Within hybrid DFT (HSE06), Li2SiS3 (#9) is found to have a calculated electronic band gap of 4.33 eV.
Within MS0, ordered Cd0.5Zn0.5Se0.5Te0.5 (#24) (under 4 GPa) is found to have a calculated direct band gap of 1.133 eV.
Within rVV10, 1T-tin diselenide (#164) (+3% strain applied along the [11-20] axis) is found to have a frequency of the lowest Γ-point optical mode (negative values denote imaginary frequencies) of 114.5 cm-1.
copper(I) tetracyanoborate (CuBC4N4) (#215) was studied in MACE-MPA-0 (machine-learned potential) (remark: without LO-TO splitting), where its maximum zone-center phonon frequency (no LO-TO splitting) equals 2289 cm-1.
Mn2YSi2 (#69) was studied in vdW-DF-cx, where its density of states within about 0.4 eV of the Fermi energy equals 0.645 states/eV per atom, its spin polarization near the Fermi level equals -7.13 % and its highest spin magnetic moment among all atomic sites equals 1.902 μ_B. Experimentally, Mn2YSi2 (phase not stated) has an ordered moment of 1.8 μB (for Mn, 80 K, approximate, common to the compound series, neutron diffraction).
Within hybrid DFT (HSE06), NbNi2 (Cmcm) (-0.8% biaxial strain in the (001) plane) (remark: doubtful) is found to have a calculated electronic band gap of 0.00 eV.
Within DFT (r2SCAN), Y4SiGe3 (Cm) is found to have a volume per atom of 22.5 Å³/atom.
Within hybrid DFT (HSE06), KGaGeS4 (I-4) (on the lattice of KGaSnS4) is found to have a calculated electronic band gap of 3.65 eV.
Within DFT (PBEsol), ordered AlP0.5As0.25Sb0.25 (#160) (+1.5% equibiaxial strain in (0001)) (remark: without LO-TO splitting) is found to have a maximum zone-center phonon frequency (no LO-TO splitting) of 425 cm-1.
CoW2Ta3 (#123) was studied in DFT (r2SCAN), where its volume per atom equals 16.0 Å³/atom.
SC16 gallium arsenide (+2.25% equibiaxial strain in (111)) was studied in GFN1-xTB (tight binding) (remark: without LO-TO splitting), where its maximum zone-center phonon frequency (no LO-TO splitting) equals 230 cm-1. In the lab, unstrained GaAs (F-43m) shows a highest zone-centre phonon of 267.5 cm⁻¹ (zone-centre TO phonon).
NiYSe (Amm2) was studied in rVV10, where its calculated electronic band gap equals 0.00 eV.
Within DFT (r2SCAN), K2HfTeO6 (Fm-3m) (-2.4% uniaxial strain along [001]) is found to have a static dielectric constant of 15.8.
RuGe (#62) (at the lattice parameters of NiGe) was studied in hybrid DFT (HSE06), where its calculated electronic band gap equals 0.00 eV. Experiment gives unstrained RuGe (B20 cubic, P213) a band gap of 0.15 eV (ceramic, electrical resistivity).
NbAlMgSrO6 (#216) was studied in AM05 (remark: doubtful), where its m_h* (harmonic average over directions) equals 1.277 m_e.
Cu2Al2SeS3 (C2) was studied in hybrid DFT (HSE06), where its calculated electronic band gap equals 2.86 eV.
Within DFT (PBEsol), Ni (Pm-3n) is found to have a net magnetic moment μ of 0.59 μB/atom. When Ni (fcc, Fm-3m) is measured, the saturation moment per atom is 0.606 μB (0 K).
ZnPb2S3 (#71) was studied in DFT (r2SCAN), where its formation energy equals -0.62 eV/atom.
Ti3La4O12 (#148) (+2.4% equibiaxial strain in (11-20)) was studied in DFT (PBEsol), where its volume per atom equals 12.4 Å³/atom. In experiments on unstrained Ti3La4O12 (R-3), the volume is 12.33 Å³/atom (diffraction).
Within DFT (r2SCAN), Ca6AgAuIn4 (I4/mmm) is found to have a formation energy of -0.56 eV/atom.
Within SG4, ordered In0.5Ga0.5As0.25Sb0.75 (#25) (+2% equibiaxial strain in (100)) (remark: without LO-TO splitting) is found to have a maximum zone-center phonon frequency (no LO-TO splitting) of 216 cm-1.
Within DFT (PBEsol), RhPtZnGa (Pmmm) is found to have a frequency of the lowest Γ-point optical mode (negative values denote imaginary frequencies) of 108.8 cm-1, a total EPC strength λ of 0.200 and a conduction-electron mean free path at room temperature of 24.48 nm.
Within DFT (PBEsol), MgCd3Ge2O8 (R-3m) is found to have an electron effective mass of 0.21 m_e.
Within DFT (r2SCAN), Ba10SbP7 (C2) is found to have an average nearest-neighbor distance for phosphorus atoms of 2.700 Å and an average nearest-neighbor distance for antimony atoms of 3.406 Å.
ordered Ge0.5Sn0.5S0.5Se0.5 (#8) was studied in hybrid DFT (HSE06) (remark: doubtful: it relaxed to a cell whose proportions differ from the given one's by over 8%), where its electron effective mass equals 0.26 m_e.
Li2TlCl3 (Immm) was studied in PET-MAD-S 1.6 (machine-learned potential), where its volume per atom equals 22.5 Å³/atom.
lithium peroxide (LiO) (#136) (under 10 GPa) was studied in hybrid DFT (HSE06), where its a-axis lattice constant equals 4.330 Å, its unit-cell parameter c equals 3.500 Å, its calculated density equals 2.322 g/cm^3, its average nearest-neighbor distance ⟨d_NN⟩ equals 1.670 Å, its smallest first-neighbour distance of oxygen equals 1.486 Å and its longest O–neighbour distance in the first coordination sphere equals 1.486 Å. As measured, LiO (P63/mmc) at ambient pressure has a density of 2.31 g/cm³.
Ti3Te2 (#139) was studied in HSE06+D3(BJ), where its density of states within about 0.2 eV of the Fermi energy equals 0.469 states/eV per atom.
Within DFT (PBEsol), ordered Ga0.5Al0.5BN2 (#6) (-1.5% equibiaxial strain in (010)) is found to have a calculated direct band gap of 4.213 eV.
Within PET-OMAD-S (machine-learned potential), pyrite-type nickel disulfide (remark: without LO-TO splitting) is found to have a maximum zone-center phonon frequency (no LO-TO splitting) of 387 cm-1. In experiments on it, the highest zone-centre phonon is 490 cm⁻¹ (Raman).
Hg3SSe2 (#156) (-2.4% strain applied along the [11-20] axis) was studied in DFT (r2SCAN), where its frequency of the lowest Γ-point optical mode (negative values denote imaginary frequencies) equals 15.06 cm-1.
Within revTPSS, BaScGa (P4/nmm) is found to have a volume per atom of 30.0 Å³/atom.